hexagonal Au2 Th1 (P6/mmm) (external pressure of 4.5 GPa) was studied in SevenNet-0 (machine-learned potential), where its softest optical mode frequency at q = 0 (negative if unstable) equals 44.58 cm^-1.
cubic Li1 Te4 Ti2 (Fd-3m) was studied in TPSS, where its magnetic moment equals 0.1 Bohr magnetons per atom.
Within LDA (VWN), cubic Ni4N (-1% biaxial strain parallel to (110)) is found to have a theoretical electronic band gap of 0.0 eV.
monoclinic ordered RbNaSe1.5S1.5 (Cm) was studied in PBE+D3(BJ), where its theoretical Eg (direct) equals 0.571 eV.
Within r2SCAN+D3(BJ), trigonal ordered In0.25Ga0.75Se0.5S0.5 (P3m1) is found to have a theoretical electronic band gap of 1.4 eV.
zinc-blende AlSb was studied in HSE06@PBE, where its theoretical Eg (direct) equals 2.134 eV. In experiments on it, the smallest direct gap is 2.22 eV (300 K).
trigonal Bi2 Eu1 Mg2 (P-3m1) was studied in DFT-PBEsol, where its volume equals 30 A^3/atom. Experiment gives it a volume of 30.90 Å³/atom (173 K, diffraction).
TiZrS4 (P-3m1) was studied in DFT (LDA), where its theoretical electronic band gap equals 0.2 eV.
Within DFT-PBEsol, orthorhombic O8 Si1 Zr3 (Pmm2) is found to have a formation energy of -3.2 eV atom⁻¹.
Within MACE-MPA-0 (machine-learned potential), cubic Al2 Ru1 (Fm-3m) is found to have a Hill shear modulus of 31.77 GPa, an E_VRH of 87.83 GPa, a second-order elastic constant C11 of 149.6 GPa, a second-order elastic constant C12 of 111.5 GPa, a second-order elastic constant C44 of 44.79 GPa and a Poisson's ratio (Voigt–Reuss–Hill average) of 0.382.
LiMg6InO8 (P4/mmm) (+1.5% biaxial strain in the (110) plane) was studied in DFT-PBE, where its a-axis lattice constant equals 4.323 Å, its unit-cell parameter c equals 8.811 Å, its calculated density equals 3.989 g/cm³, its mean NN distance equals 2.109 Å, its minimum first-shell distance around Mg equals 2.022 Å and its distance from magnesium to the furthest atom in its first coordination sphere equals 2.384 Å.
Within PET-OMat-S (machine-learned potential), tetragonal In2 N7 Sc5 (I4/mmm) ([001] axis strained uniaxially by +0.75%) is found to have an energy relative to the unstrained structure of 0.452 meV/atom and a uniaxial stress (+ tensile, − compressive) of 1.660 GPa.
Within SevenNet-l3i5 (machine-learned potential), FePtPdNi (Pmmm) (-4.5% biaxial strain in the (010) plane) is found to have a volume of 13 A^3/atom.
Ga6Al2TeSe7 (P3m1) was studied in SevenNet-l3i5+D3(BJ) (machine-learned potential), where its Hill shear modulus equals 12.66 GPa, its E_VRH equals 32.88 GPa, its second-order elastic constant C11 equals 71.58 GPa, its second-order elastic constant C12 equals 29.58 GPa, its second-order elastic constant C13 equals 10.50 GPa and its second-order elastic constant C33 equals 30.78 GPa.
Within DFT-r2SCAN, RuCo (P3m1) (-1% biaxial strain in the (0001) plane) (remark: doubtful) is found to have an energy relative to the unstrained structure of 4.485 meV/atom and a mean in-plane stress σ∥ (positive = tensile) of -5.747 GPa.
Within MACE-MPA-0 (machine-learned potential), orthorhombic La2 O7 Sc1 Ta1 (Cmmm) is found to have a softest optical mode frequency at q = 0 (negative if unstable) of -235.9 cm^-1.
Within HSE06@PBE, HfZrS2Se2 (Pm) (+2.4% uniaxial strain along [010], other dimensions held) is found to have a theoretical Eg (direct) of 1.528 eV.
hexagonal YAlO3 (P6_3/mmc) was studied in DFT-PBEsol, where its theoretical Eg (direct) equals 3.938 eV.
Within r2SCAN+D3(BJ), monoclinic ordered Sb2S1.5Se1.5 (P2_1/m) (+0.5% biaxial strain parallel to (001)) is found to have a hole effective mass mh* harmonically averaged over directions of 0.858 m_e, an energy relative to the unstrained structure of 0.266 meV/atom and a mean in-plane stress σ∥ (positive = tensile) of 0.370 GPa.
Within vdW-DF-cx, tetragonal Au1 Fe6 Pt1 (P4/mmm) (remark: doubtful: it includes the strain energy of another functional's geometry) is found to have a formation energy of 0.1 eV atom⁻¹.
Within DFT-r2SCAN, Nb5N6 (P63/mcm) (-1.5% biaxial strain in the (0001) plane) is found to have a strain component in the direction normal to (0001) of 0.881 %.
RbYOTe (Pmm2) was studied in DFT-PBE, where its softest optical mode frequency at q = 0 (negative if unstable) equals 50.75 cm^-1.
Zr2CO (Fd-3m) was studied in DFT-r2SCAN (remark: doubtful: it includes the strain energy of another functional's geometry), where its total energy with respect to the R-3m-ordered phase equals -4.246 meV/atom.
rhombohedral Co1 Ni1 Si4 (R-3m) ([11-20] axis strained uniaxially by -1%) was studied in DFT (LDA), where its theoretical electronic band gap equals 0.0 eV.
Within DFT-PBE, tetragonal O5 Sb1 Ta1 (I4mm) is found to have an effective mass of electrons of 0.84 m_e.
orthorhombic Co1 K3 O4 Pd1 (Cmcm) was studied in DFT-r2SCAN, where its maximum site-projected spin moment equals 1.760 μB.
Within PET-OMat-S (machine-learned potential), rhombohedral Ag1 Cl6 In1 Tc1 (R3) (remark: doubtful: it includes the strain energy of another functional's geometry) is found to have a formation energy of -0.9 eV atom⁻¹.
Within DFT-PBE, rhombohedral ordered GaP0.2As0.8 (R3m) (-1% biaxial strain parallel to (0001)) is found to have a volume of 23 A^3/atom.
tetragonal ordered Sc0.75In0.25N (I4/mmm) (-1% biaxial strain parallel to (001)) was studied in DFT-PBEsol, where its volume equals 11 A^3/atom.
trigonal N3 Sc2 Y1 (P-3m1) was studied in DFT-r2SCAN (remark: doubtful: it includes the strain energy of another functional's geometry), where its ΔE relative to the C2/m ordered structure (50% unlike pairs) equals -11.10 meV/atom.
Within PET-MAD-S 1.6 (machine-learned potential), orthorhombic Hg1 Pb1 S1 Se1 (Pmm2) is found to have a volume of 28 A^3/atom.
Within revPBE, monoclinic Ge4 Ni3 Pd1 (Pm) ([100] axis strained uniaxially by -0.8%) is found to have a density of states N(E) averaged over approximately EF ± 0.2 eV of 0.332 states/eV per atom, an energy relative to the unstrained structure of 0.365 meV/atom and a uniaxial stress (+ tensile, − compressive) of -1.066 GPa.